compound; symmetry; case; expt.; method; volume [Å³/atom]
trigonal Cu2AlGaO4 (copper aluminum gallium oxide); P-3m1; -0.8% (10-10) biaxial strain; -; PBE; 10.7
cubic tantalum nitride; -; -; TaN (P6/mmm): volume = 11.31 Å³/atom (diffraction); PBE; 10.8
rhombohedral Fe2CO; R-3m; -; -; LDA; 8.2
tetragonal intermetallic GaAl2; I4/mmm; under an applied pressure of 2.5 GPa; -; PBEsol; 16.0